[mBEEF] TaMoN (#129), Se(N), 12.5% Se substitution: electronic DOS in a window of about ±0.4 eV centered on the Fermi energy = 0.276 states/eV per atom
[r2SCAN+SOC] ScTi2Ru3 (#123), V(Ru)[0] (next to 6 Ru and 8 Ti), calculated in a cell of 54 atoms: electronic DOS in a window of about ±0.4 eV centered on the Fermi energy = 0.400 states/eV per atom
[HSE06] In6AsSb5 (#5): theoretical largest eigenvalue gap in the neighborhood of the Fermi level = 0.235 eV, theoretical gap between the highest occupied and lowest unoccupied levels = 0.235 eV
[r2SCAN-L] Sc8SnGe3Se4 (#166) (remark: doubtful: it includes the strain energy of another functional's geometry): formation energy per atom = -1.28 eV/atom
[SevenNet-0 (machine-learned potential)] Mo5Al (#12): formation energy per atom = -0.07 eV/atom
[PBEsol] Sb2OS2 (Cmc21): lowest q = 0 optical phonon frequency ν_opt (minus sign if imaginary) = 51.88 cm^-1
[HSE06] Ta2Nb4As3P3 (#8), Mo(Nb) (site 1 of 4), on 1 of 12 sublattice sites: electronic DOS in a window of about ±0.4 eV centered on the Fermi energy = 0.203 states/eV per atom
[LDA] Ni2SeS3, V(Se)[0] in a sheet, calculated in a cell of 36 atoms (remark: doubtful: the result may owe much to the strain of another method's geometry): theoretical largest eigenvalue gap in the neighborhood of the Fermi level = 0.339 eV, theoretical gap between the highest occupied and lowest unoccupied levels = 0.339 eV
[PBE0@PBE] 1T-HfSe2 (#164), 2D slab, 1-layer slab: theoretical E_g (direct) = 3.140 eV [measured: bulk HfSe2 (1T, P-3m1): smallest direct gap = 2.02 eV (reflectivity)]
[optB88-vdW] BaPdAg2Ga4 (R-3m): electronic DOS in a window of about ±0.4 eV centered on the Fermi energy = 0.408 states/eV per atom
[MACE-MPA-0 (machine-learned potential)] Ta5Mn4Rh (#123): lowest q = 0 optical phonon frequency ν_opt (minus sign if imaginary) = 49.95 cm^-1
[HSE06] Sn3Si3N8 (#174), Bi(Si), on 1 of 6 sublattice sites: theoretical gap between the highest occupied and lowest unoccupied levels = 0.000 eV
[HSE06] SrSiVBiO8 (#143): hole effective mass m_h* harmonically averaged over directions = 2.485 mₑ
[PBEsol] RhPtNi2 (#99): mean atomic volume = 12.4 Å³ per atom
[revTPSS] Pb2SnSTe2 (P-3m1): hole effective mass m_h* harmonically averaged over directions = 0.110 mₑ
[PBEsol] NiAl12 (#204), (001) facet, 7.5 Å slab (remark: doubtful): electronic DOS in a window of about ±0.2 eV centered on the Fermi energy = 0.409 states/eV per atom